First-principles data

When HgCdSb [F-43m] is calculated with PET-OMat-S (machine-learned potential), the formation energy is 0.14 eV per atom. When ordered Mg<sub>0.5</sub>Cd<sub>0.5</sub>Se [P3m1, trigonal] is calculated with DFT-LDA, the volume is 26.4 Å3/atom. When MgInAlO4 [R3m] (+2% uniaxial strain along [1-100]) is calculated with DFT (PBE), the strain energy is 2.360 meV per atom and the uniaxial tensile stress (negative in compression) is 3.292 GPa. We ran MACE-MPA-0 (machine-learned potential) on Ni9Pt2Mn [P4/mmm] and found that its bulk modulus B<sub>0</sub> is 202 GPa. We ran PET-OMat-S (machine-learned potential) on TaVO<sub>5</sub> [Pm, monoclinic] (at a pressure of 4.5 GPa) and found that its volume is 12.3 Å3/atom. Measurements on TaVO5 (Pnma) at ambient pressure find a volume of 16.19 Å³/atom (diffraction). When AgCuAl3 [Cm] (+0.8% uniaxial strain along [100]) is calculated with DFT (r2SCAN), the lattice parameter along the a axis is 8.875 Å, the lattice parameter b is 2.877 Å, the length of lattice vector c is 6.898 Å, the theoretical density is 5.508 g/cm³, the ⟨d<sub>NN</sub>⟩ is 2.644 Å and the d<sub>min</sub>(Cu–first shell) is 2.601 Å. When ordered Mg<sub>0.6</sub>Zn<sub>0.4</sub>O [C2/m, monoclinic] ((001) plane strained biaxially by +1.6%) is calculated with DFT (PBE), the calculated E<sub>g</sub>^dir is 2.669 eV. We ran rev-vdW-DF2 on Sn<sub>3</sub>S<sub>2</sub>Se [C2/m, monoclinic] (+1% uniaxial deformation along [001]) (remark: doubtful: the gap is so narrow that the bands may be inverted) and found that its orientationally averaged effective hole mass (harmonic average) is 0.113 mₑ. We ran GFN1-xTB (tight binding) on ordered InSb<sub>0.25</sub>As<sub>0.75</sub> [P3m1, trigonal] ((0001) plane strained biaxially by -0.8%) and found that its volume is 29.4 Å3/atom. We ran PET-OMAD-S (machine-learned potential) on Ba3Ge2 [P43212] and found that its lowest ω<sub>opt</sub>(Γ) (< 0 if imaginary) is 30.36 1/cm. When ordered Mg<sub>0.5</sub>Zn<sub>0.5</sub>HfO<sub>3</sub> [Pmc2<sub>1</sub>, orthorhombic] is calculated with DFT-LDA, the effective mass of electrons is 0.42 mₑ. We ran hybrid DFT (HSE06) on ordered Sc<sub>0.5</sub>Ga<sub>0.25</sub>Al<sub>0.25</sub>N [Cm, monoclinic] ((001) plane strained biaxially by -4.5%) and found that its calculated energy band gap is 2.45 eV. We ran PBE+U on CuFeV<sub>2</sub>O<sub>6</sub> [R3, rhombohedral] and found that its largest single-site spin moment (m<sub>max</sub>) is 4.290 μ_B. When In<sub>2</sub>B<sub>4</sub>N<sub>3</sub>P<sub>3</sub> [Cm, monoclinic] is calculated with DFT (r2SCAN) (remark: doubtful: it includes the strain energy of another functional's geometry), the formation energy is -0.12 eV per atom. When CsAgO [I4/mmm, tetragonal] ((001) plane strained biaxially by -1%) is calculated with DFT (PBE), the lattice parameter along the a axis is 10.31 Å, the length of lattice vector c is 6.344 Å, the theoretical density is 5.055 g/cm³, the ⟨d<sub>NN</sub>⟩ is 2.379 Å, the d<sub>min</sub>(O–first shell) is 2.068 Å and the maximum distance from O to its first-shell neighbors is 2.068 Å. Measurements on unstrained CsAgO (I4/mmm) find a = 10.243, c = 6.168 Å. Measurements on unstrained CsAgO (KAgO type, I-4) find a density of 5.26 g/cm³ (X-ray density). When CdGeO2 [Pnma] is calculated with DFT-LDA (remark: doubtful: it includes the strain energy of another functional's geometry), the formation energy is -1.18 eV per atom.